Calculated properties

With PET-OMAD-S (machine-learned potential), we obtain for Sn substituting for Ge in Pd4GeSi3 in R3 (1 in 4) a substitution energy of 0.22 eV.

Calculations on cubic FeRuSr₂O₆ in Fm3̄m with PBE (remark: not the ground state) yield a lattice constant a of 7.888 Å.

With PBE, we obtain for Au_{Ru} in tetragonal Al₂Ru in I4/mmm (1 out of 9) (remark: doubtful: the moment doesn't fit the electron count, so bands are partly filled on this k-mesh) a net spin moment of the cell of 0.569 μB and a largest spin moment on one atom of 0.090 μB.

With LDA, we obtain for an atomically thin sheet of monoclinic SnHfS₂Se₂ in P2/m (1-layer) a density of states within about 0.2 eV of the Fermi level of 0.199 states/eV per atom.

Calculations on neutral V_{Sn} in orthorhombic ordered Sn₀.₅Si₀.₂₅Ge₀.₂₅O₂ in Immm (simulation box of 24 atoms) with PBEsol0 (remark: doubtful: the moment doesn't fit the electron count, so bands are partly filled on this k-mesh) yield a computed widest gap near the Fermi level of 1.474 eV, a computed gap between filled and empty levels of 0.000 eV, a net spin moment of the cell of 2.999 μB and a largest spin moment on one atom of 0.555 μB.

With PBE+D3(BJ), we obtain for an atomically thin sheet of monoclinic TaBiSe₄ in Cm (1-layer) a density of states within about 0.2 eV of the Fermi level of 0.262 states/eV per atom.

With PET-OMat-S (machine-learned potential), we obtain for vacancy-ordered double perovskite Rb2ZrCl6 in Fm-3m a volume of 31.7 Å³ per atom. As measured, Rb2ZrCl6 (Fm-3m) has a volume of 29.29 Å³/atom (diffraction).

With HSE06@PBE, we obtain for orthorhombic Li₂SiO₃ (110) in Cmc2₁ (4.6 Å thick film) a computed smallest direct gap of 5.965 eV.

Calculations on tetragonal Fe₂SeO₆ in P4₂/mnm with revPBE (remark: not the ground state) yield a density of states within about 0.4 eV of the Fermi level of 0.461 states/eV per atom, a spin polarisation near the Fermi level of -46.37 % and a largest spin moment on one atom of 1.248 μB.

With LDA, we obtain for FePt2Ni in Pmmm a density of states within about 0.2 eV of the Fermi level of 1.218 states/eV per atom, a mean Fermi velocity of 2.984 10⁵ m/s, a spin polarisation near the Fermi level of -9.16 % and a largest spin moment on one atom of 2.821 μB.

With HSE06@PBE, we obtain for S_{Se} (site 1 of 4) in trigonal ordered In₀.₇₅Ga₀.₂₅Se in P3m1 (1 out of 16) a computed widest gap near the Fermi level of 0.906 eV and a computed gap between filled and empty levels of 0.906 eV.

With WC, we obtain for cubic ordered Mg₀.₂₅Zn₀.₇₅S in P4̄3m a volume of 20.0 Å³ per atom.

With r2SCAN, we obtain for Au2InSnBi2 in R3m (remark: doubtful) a density of states within about 0.2 eV of the Fermi level of 0.439 states/eV per atom.

With r2SCAN, we obtain for Sn_{As} in rhombohedral Sb₃AsSe₃ in R3m (1 out of 4) a computed widest gap near the Fermi level of 1.448 eV and a computed gap between filled and empty levels of 0.000 eV.

Calculations on orthorhombic TiHf₂CN₂ (010) in Imm2 (9.0 Å thick film) with LDA (remark: doubtful: it includes the strain energy of another functional's geometry) yield a surface energy of 1.96 J/m².

Calculations on MgCdPbO4 in Imma with PBE+D3(BJ) (remark: doubtful: it includes the strain energy of another functional's geometry) yield an energy of formation of -1.40 eV per atom.

Calculations on MgCdZn2Sn2O8 in C2/m with LDA yield a mean electron mass of 0.19 electron masses.

With PBE+D3, we obtain for neutral Liᵢ in monoclinic ordered Mg₀.₂₅Zn₀.₇₅O in Pm (32-atom cell, μ_i = μ_i(pure element)) (remark: doubtful: it includes the strain energy of another functional's geometry) a defect formation energy of -0.13 eV.

With LDA, we obtain for tetragonal ordered Sc₀.₈In₀.₂N in I4/m a hole mass (harmonic mean over directions) of 0.427 m_e.

Calculations on W_{Na} in cubic Ag₂Na in Fd3̄m (1 out of 8) with PBE yield a substitution energy of 5.52 eV.

Calculations on AlGa3N4 in Pm-3m with PBEsol (remark: doubtful) yield a static permittivity of 39.8.

With PBEsol, we obtain for beta-AlLi (110) in Fd3̄m (6.7 Å thick film) a work function of 4.10 eV.

With r2SCAN, we obtain for rock-salt KCl (001) in Fm3̄m (15.6 Å thick film) an ionization potential of 6.55 eV. In experiments on KCl (Fm-3m), the ionisation energy is 8.72 eV (photoelectric threshold).

Calculations on trigonal Al₃NiPt (112̄0) in P3m1 (6.2 Å thick film) with SevenNet-l3i5 (machine-learned potential) yield a surface energy of 1.39 J/m².

With PBE, we obtain for rhombohedral GeSiCSn (112̄0) in R3m (5.7 Å thick film) a density of states within about 0.2 eV of the Fermi level of 0.475 states/eV per atom.

With LDA, we obtain for TiSnO4 in P63mc a volume of 25.6 Å³ per atom.

With HSE06@PBE, we obtain for a sheet of Sb2Te3 in Pnma (1 layer) a computed smallest direct gap of 1.202 eV.

With PBE+D3(BJ), we obtain for α-quartz GeO₂ (0001) (11.4 Å thick film) an ionization potential of 8.24 eV.

Calculations on orthorhombic LaKC₂O₆ (100) in Pmn2₁ (10.2 Å thick film) with PBE+D3(BJ) yield a computed band gap of 3.49 eV.

With r2SCAN, we obtain for θ-CuAl₂ (100) in I4/mcm (6.1 Å thick film) a surface energy of 1.42 J/m².

With PBE, we obtain for hexagonal CdS (112̄0) in P6₃/mmc (7.6 Å thick film) an electron affinity of 4.68 eV. Experiment gives CdS (P63mc) an electron affinity of 4.5 eV (n-type).

Calculations on orthorhombic TiSiO₄ (110) in Imm2 (14.6 Å thick film) with LAK yield an ionization potential of 6.49 eV.